Simulation summary

Formula & Space group & Case & lab value & Functional & Remark & Atomic volume [Å3/atom] \\
\hline
trigonal tellurium & - & +1% uniaxial strain along [1-100] & unstrained Te (P3121): volume 33.99 Å³/atom (diffraction) & PBE+D3 & - & 34 \\
tetragonal Ca$_{6}$SnGeO$_{2}$ & P4/mmm, No. 123 & - & - & PBE+D3(BJ) & - & 21 \\
GeSi7 & P-43m & - & - & DFT (PBEsol) & - & 20 \\
monoclinic CoPd$_{3}$GeSi$_{3}$ & Pm, No. 6 & - & - & DFT (PBE) & - & 15 \\
orthorhombic TaVS$_{5}$ & Amm2, No. 38 & - & - & DFT (PBE) & - & 24 \\
orthorhombic SrPbO$_{2}$ & Pma2, No. 28 & - & - & DFT (PBEsol) & - & 17 \\
orthorhombic Sc$_{4}$AlN$_{5}$ & Immm, No. 71 & +4.5% biaxial strain in the (001) plane & - & MACE-MPA-0 (machine-learned potential) & - & 12 \\
ScInBi2O6 & R3 & - & - & DFT (PBE) & - & 15 \\
HfO2 & P42/nmc & - & HfO2 (P21/c): volume 11.53 Å³/atom (diffraction) & PET-MAD-S 1.6+D3(BJ) (machine-learned potential) & - & 11 \\
CrMnPGe & Cm & -1% uniaxial strain along [100] & - & MACE-MPA-0 (machine-learned potential) & doubtful: it relaxed to a cell whose proportions differ from the given one's by over 8% & 13 \\
trigonal SnSi$_{4}$C$_{5}$ & P3m1, No. 156 & +1.5% biaxial strain in the (0001) plane & - & SevenNet-l3i5 (machine-learned potential) & - & 12 \\
Cu3Au-type PtCu$_{3}$ & - & - & - & DFT (PBE) & - & 13 \\